First-principles data

In experiments on SnS2 (P-3m1), the thermal conductivity is 3.45 W/(m K) (nanostructure, 16 nm, in the basal plane, 295 K, microfabricated thermoelectric measurement platform). According to rVV10, 2H-SnS₂ (remark: doubtful: two programs disagree under rVV10) has a lattice thermal conductivity along the c axis at 300 K of 2.167 W/(m K).
At the r2SCAN level, Ga2Al3P2Bi3 (R3m) (remark: doubtful) shows a lattice thermal conductivity along the c axis at 300 K of 7.712 W/(m K).
According to r2SCAN, AlB₂N₂P (No. 119) (ε_[110] = -1.5%, uniaxial) (remark: doubtful) has a lattice thermal conductivity along the c axis at 300 K of 37.85 W/(m K).
Measurements on Cu3SbS4 (I-42m) find a thermal conductivity of 3.4 W/(m K) (polycrystal, 98% dense, 300 K, laser flash). According to PBEsol, famatinite Cu₃SbS₄ (remark: doubtful) has a lattice thermal conductivity along the c axis at 300 K of 6.467 W/(m K).
At the r2SCAN level, In₂Al₂PSb₃ (No. 160) (remark: doubtful) shows a lattice thermal conductivity along the c axis at 300 K of 4.566 W/(m K).
According to PBEsol, MgCN₂ (No. 166) (ε_[0001] = +3%, uniaxial) (remark: doubtful) has a lattice thermal conductivity along the c axis at 300 K of 28.89 W/(m K).
At the rVV10 level, 1T-HfS₂ (No. 164) (remark: doubtful: two programs disagree under rVV10) shows a lattice thermal conductivity along the c axis at 300 K of 2.810 W/(m K).
According to PBEsol, Ge5Si (I-4m2) (remark: doubtful: two programs disagree under PBEsol) has a lattice thermal conductivity along the c axis at 300 K of 31.22 W/(m K).
According to PBEsol, Mg₂BeZnS₄ (No. 160) (remark: doubtful) has a lattice thermal conductivity along the c axis at 300 K of 5.032 W/(m K).
When unstrained BN (P63/mmc) is measured, the thermal conductivity is 4.8 W/(m K) (along c, 295 K, time-domain thermoreflectance). At the rev-vdW-DF2 level, r-BN (R3m) (+1% uniaxial strain along [11-20]) (remark: doubtful: two programs disagree under rev-vdW-DF2) shows a lattice thermal conductivity along the c axis at 300 K of 9.194 W/(m K).
At the r2SCAN level, MgHg₂Zn₃S₆ (No. 156) (remark: doubtful) shows a lattice thermal conductivity along the c axis at 300 K of 0.999 W/(m K).
In experiments on Cd0.5Zn0.5Te (alloy, F-43m), the thermal conductivity is 2.473 W/(m K) (295 K, photopyroelectric diffusivity and effusivity). At the PBEsol level, ZnCdTe2 (P-4m2) (remark: doubtful: two programs disagree under PBEsol) shows a lattice thermal conductivity along the c axis at 300 K of 5.692 W/(m K).
According to PBEsol, InAlAsP (P-4m2) (remark: doubtful) has a lattice thermal conductivity along the c axis at 300 K of 12.53 W/(m K).
At the r2SCAN level, Cd₃SSe₂ (No. 119) (remark: doubtful) shows a lattice thermal conductivity along the c axis at 300 K of 6.641 W/(m K).
At the PBEsol level, Zn5S2Se3 (R3m) (remark: doubtful) shows a lattice thermal conductivity along the c axis at 300 K of 11.08 W/(m K).
At the PBEsol level, Cd₂Hg₂ZnSe₅ (No. 160) (remark: doubtful) shows a lattice thermal conductivity along the c axis at 300 K of 0.748 W/(m K).